Calculated properties

Task: estimate the HSE result for CaNiSiGe2 (I4mm).
Answer: density of states within about 0.2 eV of the Fermi level 0.261 states/eV per atom

Task: estimate the r²SCAN+SOC result for TiP (titanium phosphide) (P-6m2).
Answer: net moment 0.42 μB/atom

Task: estimate the HSE result for Rh3NiAl4 (P4/mmm).
Answer: volume 12.8 Å³/atom

Q: What does GGA-PBEsol give for Ga2CaSe2Te2 (Cccm) (remark: doubtful: two programs disagree under PBEsol)?
A: The hole mass (harmonic mean over directions) is 0.500 m_e.

Task: estimate the DD-r²SCANH result for Lu2MgSiO6 (I4/m).
Answer: theoretical band gap 6.55 eV

Q: What does PET-OMAD-S+D3(BJ) (machine-learned potential) give for wurtz-stannite CdAg2SiS4 (+1.6% (010) biaxial strain, out-of-plane dimension fixed)?
A: The lowest optical phonon at the zone centre (negative if imaginary) is 38.10 cm⁻¹.

Q: What does GGA-PBEsol give for Cu5Ca (F-43m) (same cell size and shape as LaCu5)?
A: The density of states within about 0.2 eV of the Fermi level is 0.498 states/eV per atom and the Drude plasma energy (mean over directions) is 4.944 eV.

Q: What does LC-ωPBE give for ZnSiP2 (zinc silicon phosphide) (P-4m2)?
A: The theoretical smallest direct gap is 6.137 eV.
In experiments on ZnSiP2 (chalcopyrite, I-42d), the smallest direct gap is 2.98 eV (A transition, pseudodirect material).

Task: estimate the rVV10 result for CdCl2 (cadmium chloride) (P3m1).
Answer: volume 25.2 Å³/atom
When CdCl2 (R-3m) is measured, the volume is 24.94 Å³/atom (diffraction).

Task: estimate the r²SCAN result for Sc2TeS (R3m) (+2% biaxial strain in the (11-20) plane) (remark: without LO-TO splitting).
Answer: top optical phonon 323 cm-1

Task: estimate the HSE result for Pt2Sn2S7Te (Cm) (+1.8% [001]/[010] shear strain).
Answer: theoretical smallest direct gap 1.500 eV, energy relative to the unstrained cell 0.548 meV/atom and shear stress 0.421 GPa

Q: What does r²SCAN+D4 give for orthorhombic magnesium silicon nitride (Pna21) (biaxially strained by +2.25% in the (100) plane) (remark: without LO-TO splitting)?
A: The top optical phonon is 937 cm-1.
As measured, unstrained MgSiN2 (wurtzite-derived orthorhombic, Pna21) has a highest zone-centre phonon of 1026 cm⁻¹ (powder, Raman).

Task: estimate the vdW-DF2 result for RbScSnBr6 (P312) (remark: doubtful).
Answer: mean electron mass 7.67 m_e

Q: What does r²SCAN+D4 give for H2InI2Br3 (P1)?
A: The mean electron mass is 0.79 m_e.

Task: estimate the DD-RSH-CAM result for IrCsSe2 (R-3m) (same cell size and shape as CsIrS2).
Answer: theoretical smallest direct gap 2.303 eV

Q: What does AM05 give for ZnHgCd2S4 (P-4m2)?
A: The mean electron mass is 0.10 m_e.